1. KCNSe [P2_1/c, #14], rubidium substitutional on potassium, 1 in every 8 substituted: HSE06 calculated largest Eg near the Fermi energy 4.670 eV, calculated E_gap (HOMO-LUMO) 4.670 eV
2. K2Cd2STe2 [C2/m], neutral Te vacancy, 28-atom cell: DD-r²SCANH calculated largest Eg near the Fermi energy 1.818 eV, calculated E_gap (HOMO-LUMO) 1.818 eV
3. ordered In0.75Al0.25As [P-4m2, #115], tin substitutional on indium (site 1 of 2), 1 in every 12 substituted: TASK calculated largest Eg near the Fermi energy 0.927 eV, calculated E_gap (HOMO-LUMO) 0.000 eV
4. strontium scandium ruthenium oxide Sr2ScRuO6 [R-3, #148]: HISS (remark: not the ground state) calculated largest Eg near the Fermi energy 2.929 eV, calculated E_gap (HOMO-LUMO) 2.929 eV, largest on-site spin moment 1.935 Bohr magnetons; vs lab value: Sr2ScRuO6 (P21/c): ordered moment 1.97 μB (for Ru, 3 K, neutron powder diffraction)
5. osmium ruthenium phosphide OsRuP4 [P2/m, #10], manganese substitutional on ruthenium, 1 in every 8 substituted: r²SCAN+rVV10 calculated largest Eg near the Fermi energy 0.436 eV, calculated E_gap (HOMO-LUMO) 0.436 eV
6. Ag3NbS2Se2 [Cmm2, #35], tin substitutional on niobium, 1 in every 4 substituted: HSE06 calculated largest Eg near the Fermi energy 2.344 eV, calculated E_gap (HOMO-LUMO) 0.000 eV
7. Cd3Zn2SSe4 [Cm], neutral Se vacancy (next to 3 Cd and 1 Zn), 30-atom cell: DD-PBE0 calculated largest Eg near the Fermi energy 1.696 eV, calculated E_gap (HOMO-LUMO) 1.696 eV
8. potassium lanthanum oxide KLaO2 [P6_3/mmc, #194]: AM05 calculated largest Eg near the Fermi energy 3.835 eV, calculated E_gap (HOMO-LUMO) 3.835 eV
9. Sn6SiO8 [F-43m, #216], bismuth substitutional on silicon, 1 in every 4 substituted: SCAN+rVV10 (remark: doubtful: the cell's symmetry or starting geometry may have kept it from a lower structure) calculated largest Eg near the Fermi energy 1.796 eV
10. Cd3ZnS3Se [Amm2, #38], neutral sulfur vacancy (next to 3 Cd and 1 Zn), calculated in a cell of 32 atoms: HSE06 calculated largest Eg near the Fermi energy 2.323 eV, calculated E_gap (HOMO-LUMO) 2.323 eV
11. MgCd4S3Se2 [Cm, #8], mercury substitutional on cadmium (site 4 of 4), 1 in every 16 substituted: HISS+SOC calculated largest Eg near the Fermi energy 2.422 eV, calculated E_gap (HOMO-LUMO) 2.422 eV
12. SrBi2HfO6 [R3]: optPBE-vdW calculated largest Eg near the Fermi energy 3.175 eV, calculated E_gap (HOMO-LUMO) 3.175 eV